Simulation summary

AlCu3Nb2(10-10) surface in P63/mmc, No. 194, 4.3 Å thick; DFT (r2SCAN); theoretical band gap: 0.00 eV
SnPb4S3Se2(010) surface in Imm2, No. 44, 11.9 Å thick; hybrid DFT (HSE06); theoretical band gap: 1.59 eV
Sc2O(100) surface in I41/amd, No. 141, 10.9 Å thick; HSE12s; theoretical band gap: 0.00 eV
SrCoSeO6 in P312, (11-20) surface, 9.7 Å film; hybrid DFT (HSE06); theoretical band gap: 2.60 eV
CdPb5S6 in P-3m1, No. 164; hybrid DFT (HSE06); theoretical band gap: 0.98 eV
Al6Ni3Pt(11-20) surface in P3m1, No. 156, 6.1 Å thick; HISS; theoretical band gap: 0.00 eV
CoBaSeSO8 in Cm, No. 8; B3PW91; theoretical band gap: 4.64 eV
BaCuGe3 in I4mm, (100) surface, 4.5 Å film; DFT (PBEsol); theoretical band gap: 0.00 eV
Ag4SiGeSe2Te4 in Cm, No. 8; LC-ωPBE; theoretical band gap: 5.28 eV
AgScSe2 in P212121, No. 19; HISS+SOC; theoretical band gap: 2.10 eV
NbAsSe in Immm; hybrid DFT (HSE06); theoretical band gap: 0.00 eV
Sn3S4Te2 in C2/m; HSE06+D3(BJ); theoretical band gap: 0.00 eV
Ge4Si3C in Cm, No. 8; DFT (r2SCAN); theoretical band gap: 0.00 eV
PtCaSi(010) surface in Pnma, No. 62, 8.7 Å thick; rev-vdW-DF2; theoretical band gap: 0.00 eV
YLaBa8O10 in P4, No. 75; WC; theoretical band gap: 0.00 eV
AsP in P3m1, sheet, 1 layer; DFT-LDA; theoretical band gap: 1.62 eV [measured: bulk AsP (alloy, Cmce): band gap = 0.23 eV (FTIR absorption)]
FrCdI3 in C2/m, (110) surface, 17.4 Å film; hybrid DFT (HSE06); theoretical band gap: 3.92 eV
SnInRh2(100) surface in I4/mmm, No. 139, 8.7 Å thick; hybrid DFT (HSE06); theoretical band gap: 0.00 eV
W4NbTa(10-10) surface in P-3m1, No. 164, 11.7 Å thick; hybrid DFT (HSE06); theoretical band gap: 0.00 eV
Zn2AgBa in R-3m, No. 166; hybrid DFT (HSE06); theoretical band gap: 0.00 eV
In2Te(010) surface in Cmcm, No. 63, 6.5 Å thick; hybrid DFT (HSE06); theoretical band gap: 0.00 eV
InRh2La2(100) surface in P4/mbm, No. 127, 3.8 Å thick; hybrid DFT (HSE06); theoretical band gap: 0.00 eV
YFBr2 in Immm, sheet, 1 layer; HSEsol; theoretical band gap: 4.95 eV
12H-CdI2 in P-3m1, No. 164, ultrathin sheet, 2L; HSE06+D3; theoretical band gap: 3.38 eV [measured: bulk CdI2 (phase not stated): band gap = 3.1 eV (bulk)]
CdZn2Te3(100) surface in Cmc21, No. 36, 19.7 Å thick; hybrid DFT (HSE06); theoretical band gap: 2.29 eV
PtIr2Fe(100) surface in I-4m2, No. 119, 7.6 Å thick; MS-PBEl; theoretical band gap: 0.00 eV
AuMg2Ba(001) surface in Cmcm, No. 63, 4.2 Å thick; hybrid DFT (HSE06); theoretical band gap: 0.00 eV
NbCuK2Se4 in Fddd, No. 70; HISS; theoretical band gap: 2.89 eV
AlHf6As2(10-10) surface in P-62m, No. 189, 6.3 Å thick; DFT (r2SCAN); theoretical band gap: 0.00 eV
MoZnF6 in R-3, No. 148; HSE12s; theoretical band gap: 2.85 eV
CaPt2AlSi in P4/nmm, (100) surface, 8.3 Å film; hybrid DFT (HSE06); theoretical band gap: 0.00 eV
In2Ga2Al2AsSb5 in P1; hybrid DFT (HSE06); theoretical band gap: 0.90 eV